[HSEsol] Pb₃SnSe₃Te [R3m]: calculated smallest direct gap = 0.392 eV
[N12] BaAu2P4 [Fddd], +1% biaxial strain in the (010) plane: energy relative to the unstrained cell = 0.574 meV/atom, mean in-plane stress, positive in tension = 0.493 GPa
[PET-OMat-S (machine-learned potential)] PbGe₃Se₂Te₂ [Cm]: volume = 28.1 Å³/atom
[PBEsol] Cs2PbS2O8 [R-3m]: hole mass (harmonic mean over directions) = 2.814 m_e, shear modulus (Hill average) = 10.95 GPa, Young's modulus (Hill average) = 29.26 GPa, elastic constant C11 = 54.58 GPa, elastic constant C12 = 37.97 GPa, elastic constant C13 = 16.88 GPa
[PBEsol] Cd₂HgZn₃S₆ [P3m1], (10-10) in-plane biaxial strain of +2%, no out-of-plane cell relaxation (remark: doubtful): mean electronic relative permittivity = 7.026, long-wavelength refractive index (mean over directions) = 2.651
[LDA] 2H-WS₂, +2.25% axial strain in the [11-20] direction: volume = 17.3 Å³/atom; vs experiment: unstrained WS2 (P63/mmc): volume 17.68 Å³/atom (diffraction)
[Hartree-Fock] LaCu₄In [F-43m]: calculated smallest direct gap = 3.795 eV
[PET-OMAD-S (machine-learned potential)] delafossite AgAlO₂ [R-3m]: volume = 11.0 Å³/atom; vs experiment: AgAlO2 (P63/mmc): volume 11.09 Å³/atom (diffraction)
[HSE06] TiRh7 [Fm-3m], +3% biaxial strain in the (001) plane: volume = 14.0 Å³/atom
[PET-MAD-S 1.6+D3(BJ) (machine-learned potential)] ordered Ga₀.₅Al₀.₅N [P4/mmm], +3% axial strain in the [100] direction: energy relative to the unstrained cell = 10.91 meV/atom, uniaxial stress, positive in tension = 12.93 GPa
[HSE12s] Li₃ClI₂ [Imm2]: calculated smallest direct gap = 5.277 eV
[PET-OMAD-S (machine-learned potential)] Pt2Mo-type VNi₂, (001) in-plane biaxial strain of -1.6%: energy relative to the unstrained cell = 7.840 meV/atom, mean in-plane stress, positive in tension = -7.292 GPa
[r²SCAN] WTiC [P-3m1], on the lattice of WMoC: mean distance to the nearest neighbour = 2.117 Å, mean distance from the Ti site to its 3 nearest neighbours = 2.116 Å
[rSCAN] GaAl₂As₃ [P3m1] (remark: doubtful: it includes the strain energy of another functional's geometry): energy of formation = -0.58 eV/atom
[HSE06] ordered Ga₀.₆Al₀.₄As [I-4m2], using the Ga₃Al₂P₅ cell parameters: calculated band gap = 1.88 eV; vs experiment: Ga0.6Al0.4As (alloy, F-43m): band gap 1.92 eV (film, 296 K, band-edge photoluminescence peak energy, composition by AES)
[HISS] Mn₃Ge [Fm-3m]: calculated band gap = 0.00 eV; vs experiment: Mn3Ge (phase not stated): band gap 0 eV (a metal, no gap)
[PBEsol+DMFT] WMo2O8 [P-3m1], -1.5% biaxial strain in the (0001) plane: largest lasting moment of a d shell in the paramagnet = 0.105 μB, largest instantaneous moment of a d shell = 1.592 μB, mass enhancement of the quasiparticles = 1.078
[DD-r2SCANH] Cu2SbAsS8 [C2], on the lattice of Cu2SbPS8: calculated band gap = 1.81 eV
[HSE06] Ta₂Au₃ [Fmmm]: volume = 17.4 Å³/atom
[r2SCAN+SOC] Ti₃C₂Si [P6₃/mmc]: density of states within about 0.4 eV of the Fermi level = 0.300 states/eV per atom
[MS2] MoHf₂C₃ [P3m1] (remark: doubtful: it includes the strain energy of another functional's geometry): energy of formation = 0.05 eV/atom
[PET-OMAD-S (machine-learned potential)] WC-type NbN, pressurized to 2.5 GPa: shear modulus (Hill average) = 191.4 GPa, Young's modulus (Hill average) = 475.3 GPa, elastic constant C11 = 527.4 GPa, elastic constant C12 = 183.2 GPa, elastic constant C13 = 164.2 GPa, elastic constant C33 = 697.0 GPa; vs experiment: NbN (hexagonal epsilon-NbN, P63/mmc) at ambient pressure: shear modulus 200.5 GPa (ceramic, 300 K, ultrasonic interferometry); NbN (ε, hexagonal, P63/mmc) at ambient pressure: Young's modulus 483.4 GPa
[HSE06] Be₃MgTe₄ [P-43m] (remark: without LO-TO splitting): top optical phonon = 487 cm-1
[SG4] CaSn₂ [P-3m1] (remark: without LO-TO splitting): top optical phonon = 162 cm-1
[HSE06] AgAuGa₂Se₄ [I-4]: mean electron mass = 0.08 m_e
[HSE06] In₆GaSb₂As₅ [R3m]: calculated band gap = 0.00 eV
[r²SCAN] SrCu₂O₂ [I4₁/amd], -1% axial strain in the [001] direction: energy relative to the unstrained cell = 0.728 meV/atom, uniaxial stress, positive in tension = -1.466 GPa
[SevenNet-l3i5 (machine-learned potential)] TiSi₃C₄ [Pmm2], (001) in-plane biaxial strain of +0.5%: volume = 11.0 Å³/atom
[PBE0] YCrF₆ [R-3], (0001) in-plane biaxial strain of -4.5%: calculated band gap = 6.63 eV
[r²SCAN] SrFe₂O₆ [P-31m] (remark: not the ground state; without LO-TO splitting): top optical phonon = 695 cm-1
[PBEsol] ordered MgSe₀.₂₅Te₀.₇₅ [I-42m], (001) in-plane biaxial strain of +0.8%: lowest optical phonon at the zone centre (negative if imaginary) = 55.81 cm⁻¹, mean electronic relative permittivity = 5.440, long-wavelength refractive index (mean over directions) = 2.333, birefringence (extraordinary less ordinary index) = -0.001
[r²SCAN] BaIrH₆ [R-3m] (remark: without LO-TO splitting): top optical phonon = 2142 cm-1